DFT results

* ScSi (Pnma, No. 62): DFT (r2SCAN) volume 18.1 A^3/atom
* AlAgO2 (Pna21, No. 33): hybrid DFT (HSE06) calculated E_g 2.40 eV; vs lab value: band gap 2.95 eV (powder)
* SnAg2BaS4 (I222, No. 23): an optimally tuned hybrid (PBE-based, with a spin-orbit correction) calculated difference between the minimum direct gap and the fundamental gap with the optimally tuned hybrid functional 0.57 eV
* ordered ZnTe0.5Se0.5 (P-4m2, No. 115), F at an interstitial site: r2SCAN+rVV10 lattice volume expansion due to a single fluorine interstitial 2.3 Å³, net cell magnetic moment change ΔM for one added F atom 0.00 μ_B
* In2SbP (I-42d): a search for surface states (r2SCAN) (remark: may differ on a face or cut of like energy; a narrow gap among heavy atoms, without spin-orbit coupling) calculated energy depth to which empty surface states extend into the bandgap 0.00 eV, calculated intrusion of filled surface bands into the bulk gap 0.00 eV, calculated energy range of the band gap covered by surface states 0.00 eV
* ordered In2Se0.5S2.5 (P3m1, No. 156): r2SCAN+rVV10 shear modulus G 18 GPa, Young's modulus 47 GPa
* Y3Se2(01-18) surface (R-3m, No. 166): DFT (r2SCAN) surface energy 0.83 J/m²
* Nd3IO7 (C2221, No. 20): DFT (r2SCAN) (remark: 4f levels left out) calculated E_g 1.88 eV
* Al2InAs3 (Cc, No. 9): r2SCAN+rVV10 volume 24.3 A^3/atom
* TiGeO4 (P-421m): r2SCAN+rVV10 shear modulus G 131 GPa, Young's modulus 334 GPa
* Zn2BO4H (P21, No. 4): hybrid DFT (HSE06) calculated E_g (direct) 5.27 eV; vs lab value: band gap 5.33 eV (powder, 295 K, diffuse reflectance)
* Zr2ON2(20-1) surface (C2/m, No. 12): DFT (r2SCAN) surface energy 1.22 J/m²
* AgCaSb(210) surface (Pnma, No. 62): DFT (r2SCAN) IP 4.22 eV
* Cu8Ni (I4/mmm, No. 139): DFT (r2SCAN) magnetic moment 0.00 μB/atom
* ScCsP2S7 (C2, No. 5), temperature: 300, carriers: electrons, doping: 19: DFT (r2SCAN) AMSET peak σS² along the most favourable axis divided by σS² along the least favourable axis at equal n-type doping and 300 K 41.2, ZT at optimal n-type doping (T = 300 K, assumed κ_L) 0.18, deformation potential Ξ of the conduction band 1.0 eV, electronic relative permittivity ε_el provided to AMSET 4.3, total (electronic + ionic) dielectric constant passed to AMSET 8.6
* Zr4YN5 (Immm, No. 71): DFT (r2SCAN) ρ_calc 6.97 g/cc, formation energy with respect to competing phases 29 meV per atom, atomization energy per atom 7.02 eV atom⁻¹, density of states at the Fermi level 0.29 per eV per atom
* AgCs3Te2 (R-3c, No. 167): G0W0 with spin-orbit coupling calculated E_g 3.40 eV
* Pt6B (C2/c), (001) surface: DFT (r2SCAN) (remark: on (001), next to Pt) E_a(CH4* dissociation, r2SCAN) 0.80 eV, activation barrier E_a for dissociative adsorption of CH4(g) calculated with the r2SCAN functional 0.708 eV, dissociative chemisorption energy of CH4 with fragments on neighbouring sites at the r²SCAN level -0.02 eV, E_TS for CH4 dissociation in r2SCAN 0.71 eV
* ThFe2SiC (Cmcm), (110) surface, no spin: DFT-PBEsol electron work function 2.92 eV
* Mg5O6H2 (P-3m1, No. 164): r2SCAN+rVV10 shear modulus G 68 GPa, Young's modulus 166 GPa
* Ga4HgSb4Te (Pmn21, No. 31): HSE06+D3 volume 28.6 A^3/atom
* LiGe2N3 (Cmc21, No. 36): DFT (r2SCAN) bulk modulus K 136 GPa
* ordered Sn0.25Ge0.75 (P-4m2, No. 115): DFT (r2SCAN) bulk modulus K 61 GPa
* Ni6LaGe4 (P-6m2, No. 187): DFT (r2SCAN) magnetic moment 0.00 μB/atom
* MoSmO4Cl(001) surface (C2/m, No. 12): HSE06, as a correction to r2SCAN+rVV10 (remark: 4f levels left out) ionization energy I from DFT-HSE06 8.80 eV, electron affinity χ calculated with HSE06 4.89 eV
* β-GaS (P63/mmc, No. 194): an optimally tuned hybrid (PBE-based) tuned short-range exact-exchange admixture 28.0 %, quadratic spread of the Wannier function used to tune the functional 2.27 Å²
* Ba3SrSnO6 (R-3c): hybrid DFT (HSE06) calculated E_g 4.61 eV
* W5Ta6Ti (Immm, No. 71): DFT (r2SCAN) shear modulus G 85 GPa, Young's modulus 229 GPa
* IrLaGe (I41md, No. 109): DFT (r2SCAN) volume 22.7 A^3/atom
* GaZnCuSe3 (C2221, No. 20): r2SCAN+rVV10 average surface energy γ_avg of the Wulff particle 0.60 J/m², percentage area of the main crystallographic form in the equilibrium habit 37 %, Wulff shape flatness 1.1, elongation of the Wulff shape 1.03, sphericity of the equilibrium crystal shape 0.92, energy of formation of a 5 nm nanocrystal -0.540 eV atom⁻¹
* Ga4Ni4Ca3 (I-43m, No. 217): DFT (r2SCAN) formation energy per atom -0.51 eV atom⁻¹
* Cu4In3AlSe8 (P1): DFT (r2SCAN) ρ_calc 5.48 g/cc, formation energy with respect to competing phases 3 meV per atom, atomization energy per atom 3.52 eV atom⁻¹